FeMnPt4Ni4 (space group P4mm) was studied in PET-OMat-S (machine-learned potential) (remark: not the ground state), where its volume equals 12.9 Å³/atom.
Ca$_2$Ni$_3$P (space group R$\bar{3}$m) was studied in DFT-PBEsol, where its volume equals 14.7 Å³/atom.
N (space group Immm) (under 4.5 GPa pressure) was studied in MACE-MPA-0+D3(BJ) (machine-learned potential) (remark: doubtful: it relaxed to a cell whose proportions differ from the given one's by over 8%), where its volume equals 16.4 Å³/atom.
Nb$_5$Cr (space group Cmmm) was studied in DFT-r2SCAN, where its volume equals 16.9 Å³/atom.
IrB (space group P$\bar{6}$m2) was studied in DFT-PBEsol, where its volume equals 10.7 Å³/atom.
Within DFT-r2SCAN, ZrVCu$_2$Ge$_4$ (space group P4mm) is found to have a volume of 15.2 Å³/atom.
Within vdW-DF3-opt1, AuCuZn$_2$ (space group Pmmn) (ε$_{biax}$ = -0.8% in the (001) plane) is found to have a volume of 13.9 Å³/atom. Experiment gives unstrained AuCuZn2 (Fm-3m) a volume of 14.26 Å³/atom (diffraction).
MgZr$_3$Ir$_2$NiZn$_2$ (space group Amm2) was studied in SOGGA, where its volume equals 16.6 Å³/atom.
TaMnCoAl (space group F$\bar{4}$3m) (ε$_{biax}$ = +0.8% in the (110) plane) was studied in DFT-HSE06, where its volume equals 12.9 Å³/atom.
Within MACE-MPA-0 (machine-learned potential), Zr$_2$SiC (space group P6$_3$/mmc) is found to have a volume of 16.2 Å³/atom.
Sr$_4$Zr$_3$O$_{10}$ (space group I4/mmm) (uniaxially strained by +1% along [110]) was studied in DFT-PBEsol, where its volume equals 14.7 Å³/atom.
Within PET-OMAD-S (machine-learned potential), CdIn2SnAs3P (space group Cc) is found to have a volume of 27.4 Å³/atom.
Within DFT-PBEsol, ordered PbS0.25Se0.25Te0.5 (space group P4mm, no. 99) is found to have a volume of 30.4 Å³/atom.
HfTiVTe$_6$ (space group P3m1) was studied in rev-vdW-DF2, where its volume equals 27.0 Å³/atom.
NbSn$_2$PtTe$_8$ (space group P2/m) was studied in r²SCAN+D3(BJ), where its volume equals 29.8 Å³/atom.
Within rVV10, C$_4$Br$_2$F$_6$Te (space group C2/c) (under 6 GPa pressure) is found to have a volume of 14.3 Å³/atom.
TaSbRh$_6$ (space group P4/mmm) was studied in DFT-HSE06, where its volume equals 14.6 Å³/atom.
FeSnAl (space group I4mm) was studied in DFT (LDA), where its volume equals 14.7 Å³/atom.
Within DFT-PBEsol, Zn$_2$HfSe$_4$ (space group I$\bar{4}$2m) is found to have a volume of 25.2 Å³/atom.
Within MS-PBEl, BaSr$_2$MgTe$_4$ (space group P2/m) is found to have a volume of 37.5 Å³/atom.
Within DFT-HSE06, Ca2LuPd7P3 (space group I-4m2) is found to have a volume of 17.4 Å³/atom.
Within DFT-PBEsol, AcCd$_2$BiO$_6$ (space group R3) (ε$_{biax}$ = -3.6% in the (0001) plane) is found to have a volume of 14.8 Å³/atom.
Nb$_4$Au$_3$ (space group P6/mmm) was studied in DFT-HSE06, where its volume equals 17.7 Å³/atom.
Within DFT-PBEsol, FeCoIn (space group P3m1) is found to have a volume of 13.5 Å³/atom.